Calculated properties

Crystal, Symmetry, Case, Theory, Remark, Result, experimental value
B₂Sb₃Sc, "P6̄m2, #187", -, PBE+D3(BJ), -, density 5.297 g/cm³; mean distance to the nearest neighbour 2.317 Å; lattice constant a 3.708 Å; lattice constant c 22.73 Å; mean distance from the Sc site to its first shell of neighbours 2.322 Å, -
Heusler AlFe₂Mn, "Fm3̄m, #225", -, PBEsol, not the ground state, density 7.320 g/cm³; mean distance to the nearest neighbour 2.425 Å; lattice constant a 5.601 Å; mean distance from the Al site to its 8 nearest neighbours 2.425 Å, a = 5.816 Å (experiment)
ordered In₀.₃₇₅Al₀.₆₂₅N, "P3m1, #156", -, r2SCAN, -, density 5.001 g/cm³; mean distance to the nearest neighbour 1.937 Å; lattice constant a 3.258 Å; lattice constant c 21.36 Å; mean distance from the Al site to its 4 nearest neighbours 1.940 Å, -
CaMgP₄V₂, "P4/mmm, #123", -, PBE, -, density 3.484 g/cm³; mean distance to the nearest neighbour 2.568 Å; lattice constant a 5.189 Å; lattice constant c 5.136 Å; mean distance from the V site to its 6 nearest neighbours 2.586 Å, -
H₂Na₂OSe, "Pm, #6", -, LDA, -, density 2.724 g/cm³; mean distance to the nearest neighbour 1.572 Å; lattice constant a 3.673 Å; lattice constant b 4.022 Å; lattice constant c 5.989 Å; β of the conventional cell 100.0 °, -
auricupride (AuCu₃), -, ε_biax = +1.6% in the (001) plane, r2SCAN, -, density 12.22 g/cm³; mean distance to the nearest neighbour 2.634 Å; shortest distance from Au to its first shell of neighbours 2.634 Å; longest distance from Au to its first shell of neighbours 2.685 Å; strain normal to the (001) plane -2.287 %, -
titanium dioxide (TiO₂), "Pca2₁, #29", under 6 GPa pressure, r2SCAN, -, density 4.434 g/cm³; mean distance to the nearest neighbour 1.860 Å; shortest distance from Ti to another atom 1.860 Å, "TiO2 (rutile, P42/mnm) at ambient pressure: density = 4.26 g/cm³ (white pigment)"
CsCl-type RuSi, "Pm3̄m, #221", -, PBEsol, -, density 8.656 g/cm³; mean distance to the nearest neighbour 2.525 Å; lattice constant a 2.915 Å; mean distance from the Si site to its 8 nearest neighbours 2.525 Å, "density = 8.5 g/cm³ (β, B2), a = 2.913 Å (powder)"
FeN₆Sc₅, "P3̄m1, #164", -, PBEsol, -, density 4.856 g/cm³; mean distance to the nearest neighbour 2.170 Å; lattice constant a 3.117 Å; lattice constant c 14.82 Å; mean distance from the Fe site to its 6 nearest neighbours 2.042 Å, -
wurtzite HgSe, P63mc, -, r2SCAN, -, density 7.807 g/cm³; mean distance to the nearest neighbour 2.681 Å; lattice constant a 4.378 Å; lattice constant c 7.164 Å; mean distance from the Hg site to its 4 nearest neighbours 2.683 Å, "HgSe (tiemannite, F-43m): density = 8.266 g/cm³"
ordered In₀.₆Al₀.₄P, "R3m, #160", -, PBE, -, density 3.817 g/cm³; mean distance to the nearest neighbour 2.454 Å; lattice constant a 4.080 Å; lattice constant c 50.08 Å; mean distance from the In site to its 4 nearest neighbours 2.546 Å, -
Bi₂Cd₂O₇, "C2/m, #12", -, PBE, -, density 6.514 g/cm³; mean distance to the nearest neighbour 2.083 Å; lattice constant a 7.065 Å; lattice constant b 9.867 Å; lattice constant c 5.581 Å; β of the conventional cell 98.51 °, -
GaNO4, P3121, -, LDA, -, density 4.256 g/cm³; mean distance to the nearest neighbour 1.447 Å; lattice constant a 4.342 Å; lattice constant c 10.59 Å; mean distance from the N site to its 4 nearest neighbours 1.367 Å, -
ordered Sn₀.₅Si₀.₅S₂, "P2, #3", -, PBE, -, density 2.946 g/cm³; mean distance to the nearest neighbour 2.231 Å; lattice constant a 7.092 Å; lattice constant b 5.926 Å; lattice constant c 11.07 Å; β of the conventional cell 90.50 °, -
zirconium silicate (ZrSiO₄), "P2₁, #4", -, PBE, -, density 2.892 g/cm³; mean distance to the nearest neighbour 1.763 Å; lattice constant a 5.992 Å; lattice constant b 4.235 Å; lattice constant c 8.294 Å; β of the conventional cell 90.00 °, "ZrSiO4 (zircon, I41/amd): density = 4.69 g/cm³ (high type)"
STaTe, "P6̄m2, #187", -, PBE+D3(BJ), -, density 8.760 g/cm³; mean distance to the nearest neighbour 2.640 Å; lattice constant a 3.377 Å; lattice constant c 13.07 Å; mean distance from the Ta site to its 6 nearest neighbours 2.640 Å, -
Al₄NbTi, "Amm2, #38", -, r2SCAN, -, density 4.348 g/cm³; mean distance to the nearest neighbour 2.713 Å; lattice constant a 3.964 Å; lattice constant b 3.916 Å; lattice constant c 12.24 Å; mean distance from the Nb site to its 12 nearest neighbours 2.842 Å, -
Ga3ScO6, R-3, R-3 order with 50% unlike pairs, r2SCAN, -, density 5.728 g/cm³; mean distance to the nearest neighbour 1.944 Å; lattice constant a 5.067 Å; lattice constant c 27.39 Å, -
AgORb, "P4/nmm, #129", -, PBEsol, -, density 4.654 g/cm³; mean distance to the nearest neighbour 2.211 Å; lattice constant a 4.647 Å; lattice constant c 6.919 Å; mean distance from the Ag site to its first shell of neighbours 1.974 Å, -
Ba2MnHgS4, P4/mmm, spins alternating (110) planes, PBE, -, density 4.494 g/cm³; mean distance to the nearest neighbour 2.571 Å, -
Ba2SnTiO6, Fm-3m, -, r2SCAN, -, density 6.635 g/cm³; mean distance to the nearest neighbour 2.173 Å; lattice constant a 8.132 Å; shortest distance from Sn to another atom 2.081 Å, -
KLiTaNbSe6, R3, -, PBEsol, -, density 5.550 g/cm³; mean distance to the nearest neighbour 2.535 Å; lattice constant a 6.927 Å; lattice constant c 17.14 Å; mean distance from the Se site to its first shell of neighbours 2.621 Å, -
fluorite-type nickel disilicide, -, -, PBEsol, -, density 4.873 g/cm³; mean distance to the nearest neighbour 2.334 Å; lattice constant a 5.390 Å; mean distance from the Ni site to its 8 nearest neighbours 2.334 Å, "density = 4.8 g/cm³ (cubic, calculated from X-ray lattice constants), a = 5.393 Å (CaF2 type)"
Hg₄SSe₂Te, "P3m1, #156", -, PBEsol, -, density 7.891 g/cm³; mean distance to the nearest neighbour 2.650 Å; lattice constant a 4.362 Å; lattice constant c 28.60 Å; mean distance from the Hg site to its 4 nearest neighbours 2.678 Å, -
LaMg₂, "P6₃/mmc, #194", -, PBEsol, -, density 3.803 g/cm³; mean distance to the nearest neighbour 3.214 Å; lattice constant a 6.157 Å; lattice constant c 9.976 Å; mean distance from the La site to its 16 nearest neighbours 3.639 Å, LaMg2 (Fd-3m): density = 3.677 g/cm³
AlCMn₃, "Pm3̄m, #221", opposite spins on successive (111) layers, PBE, -, density 6.055 g/cm³; mean distance to the nearest neighbour 2.062 Å, -
C₄GePb₅, "R3m, #160", -, PBEsol, -, density 9.270 g/cm³; mean distance to the nearest neighbour 2.332 Å; lattice constant a 3.823 Å; lattice constant c 49.12 Å; mean distance from the Pb site to its first shell of neighbours 2.317 Å, -
Au₃NaS₂, "C2/m, #12", under 6 GPa pressure, r2SCAN, -, density 9.473 g/cm³; mean distance to the nearest neighbour 2.397 Å; shortest distance from S to its first shell of neighbours 2.278 Å; longest distance from S to its first shell of neighbours 2.427 Å; change in volume -15.02 %, -
Zn3S2Se, P3m1, -, PBEsol, -, density 4.633 g/cm³; mean distance to the nearest neighbour 2.337 Å; lattice constant a 3.855 Å; lattice constant c 9.450 Å; mean distance from the Zn site to its 4 nearest neighbours 2.362 Å, -
B₂GaInN₄, "P3m1, #156", -, PBE, -, density 5.611 g/cm³; mean distance to the nearest neighbour 1.688 Å; lattice constant a 2.984 Å; lattice constant c 10.06 Å; mean distance from the B site to its 4 nearest neighbours 1.724 Å, -
O₆SnSrTi₂, "P4/mmm, #123", -, PBEsol, -, density 5.589 g/cm³; mean distance to the nearest neighbour 2.107 Å; lattice constant a 3.895 Å; lattice constant c 7.797 Å; mean distance from the Sr site to its 12 nearest neighbours 2.742 Å, -
AlAs₅In₅Sb, "Pm, #6", -, r2SCAN, -, density 5.315 g/cm³; mean distance to the nearest neighbour 2.597 Å; lattice constant a 7.487 Å; lattice constant b 4.331 Å; lattice constant c 10.57 Å; β of the conventional cell 90.13 °, -